First-principles data

crystal, symmetry, system, theory, remark, result, experiment
InAlS3, Cm, -, revPBE+D3(BJ), -, average electron effective mass 0.19 m_e, -
double perovskite LiLa2RuO6, -, (010) plane strained biaxially by -1.5%, vdW-DF2, -, average electron effective mass 1.54 m_e, -
I1 P1 Ta1, P-6m2, "ordered, space group P-6m2, 35% unlike pairs", DFT-LDA, doubtful: it includes the strain energy of another functional's geometry, energy relative to the P-6m2 ordering with 30% unlike pairs -96.90 meV/atom, -
Ge4 Pd1 Pt3, Pm, -, GGA-PBEsol, -, ΔEf -0.51 eV atom⁻¹, -
Al1 In2 O6 Sc1, R3, "uniaxial ε_[1-100] = +3%, ε⊥ = 0", GGA-PBEsol, doubtful: the differences between the cells may be largely numerical noise or rounding, mh* (harmonic average over directions) 2.865 m_e, -
marcasite-type NiSb2, -, (001) plane strained biaxially by +1.2%, MACE-MPA-0 (machine-learned potential), -, volume per atom 21.8 Å^3/atom, unstrained NiSb2 (Pnnm): volume = 19.00 Å³/atom (diffraction)
Br1 Fe1 Ni1 P1, P3m1, -, DFT-LDA, -, magnetic moment per atom 0.06 μB/atom, -
Ag3 Cu3 Sn2, Pm, -, GGA-PBE, -, volume per atom 17.1 Å^3/atom, -
As2 In3 P1, C222, -, r²SCAN, -, volume per atom 27.5 Å^3/atom, -
As1 Ta1, F-43m, -, GGA-PBEsol, -, mass per unit volume 8.982 g/cm^3; average nearest-neighbor distance ⟨dNN⟩ 2.486 Å; lattice parameter a 5.741 Å; shortest distance between tantalum and a neighbouring atom 2.486 Å, -
Cu3 Sc1 Se3, R-3, pressure: 5 GPa, r²SCAN, -, mh* (harmonic average over directions) 0.326 m_e, -
Nb1 O4 Zr1, P-4m2, (001) plane strained biaxially by +1.2%, GGA-PBEsol, -, perpendicular strain ε⊥ along the (001) normal -0.586 %, -